Formula & Space group & Theory & Remark & Mean atomic volume [Å³ per atom] & experiment \\
\hline
TaTi$_{2}$C$_{3}$ & P$\bar{3}$m1, No. 164 & DFT-PBEsol & - & 10 & - \\
Sc$_{3}$Sn$_{3}$Si$_{2}$ & P$\bar{6}$2m, No. 189 & DFT-r2SCAN & - & 21 & - \\
Cd5STe3Se & Pm & PET-OMat-S (machine-learned potential) & - & 33 & - \\
dreyerite (BiVO$_{4}$) & - & DFT-PBEsol & - & 14 & volume 14.63 Å³/atom (diffraction) \\
YSc3Al4 & Im-3m & DFT-HSE06 & - & 20 & - \\
delta-Pd$_{2}$Al$_{3}$ & - & DFT-r2SCAN & - & 16 & - \\
W$_{6}$Mo & C2/m, No. 12 & EAM (force field) & - & 16 & - \\
Na$_{2}$PtSe$_{2}$ & Cmc2$_{1}$, No. 36 & MACE-MPA-0 (machine-learned potential) & - & 23 & - \\
HfNbRh6 & P4/mmm & PET-OMAD-S (machine-learned potential) & - & 14 & - \\
Fe$_{2}$PtCo$_{6}$ & C2/m, No. 12 & MACE-MPA-0 (machine-learned potential) & - & 12 & - \\
Y3Ru4Sb & C2/m & DFT-PBEsol & - & 18 & - \\
Na$_{2}$CuAs & Cmcm, No. 63 & SOGGA & - & 20 & - \\
Fe$_{2}$CoPdNi$_{2}$ & C2/m, No. 12 & DFT-r2SCAN & - & 12 & - \\
AgCo$_{2}$NiF$_{8}$ & Cmmm, No. 65 & SevenNet-0 (machine-learned potential) & not the ground state & 13 & - \\
ScVO$_{3}$ & Pnma, No. 62 & DFT-PBEsol & - & 10 & - \\
cubic perovskite SrFeO$_{3}$ & - & DFT-HSE06 & - & 11 & - \\
Na4Cd4As3P & P-43m & DFT (LDA) & - & 22 & - \\
Sr$_{3}$Al$_{2}$Ge$_{4}$ & C2/m, No. 12 & DFT-PBEsol & - & 24 & - \\
Sr$_{2}$Zn$_{3}$ & Cmce, No. 64 & PET-MAD-S 1.6 (machine-learned potential) & - & 26 & - \\
ScFeIrRh & F$\bar{4}$3m, No. 216 & DFT-PBEsol & - & 15 & - \\
SrCaMo$_{2}$O$_{8}$ & I$\bar{4}$, No. 82 & DFT (LDA) & - & 13 & - \\
ScGaN$_{2}$ & R$\bar{3}$m, No. 166 & DFT-r2SCAN & - & 10 & - \\
GeSbTe$_{3}$ & R3m, No. 160 & rVV10 & - & 32 & - \\
HfZrCS & R3m, No. 160 & DFT-PBEsol & - & 15 & - \\
Ta$_{4}$Nb$_{3}$ & P6/mmm, No. 191 & OFR2 & - & 18 & - \\
Hf$_{2}$AsP & R3m, No. 160 & DFT-PBEsol & - & 18 & - \\
In$_{2}$GaAl$_{2}$B$_{3}$P$_{8}$ & P222, No. 16 & DFT-r2SCAN & - & 18 & - \\
cubic Rb$_{2}$SnBr$_{6}$ & - & DFT-PBEsol & - & 33 & - \\
Cu$_{4}$In$_{3}$Bi & Pmm2, No. 25 & DFT-PBEsol & - & 19 & - \\
Bi4STe4Se & Cm & PET-MAD-S 1.6+D3(BJ) (machine-learned potential) & - & 32 & - \\
Cd$_{2}$HgSeTe$_{2}$ & Cm, No. 8 & PET-OMAD-S (machine-learned potential) & - & 32 & - \\
InAl$_{2}$C & P6$_{3}$/mmc, No. 194 & DFT-PBEsol & - & 15 & - \\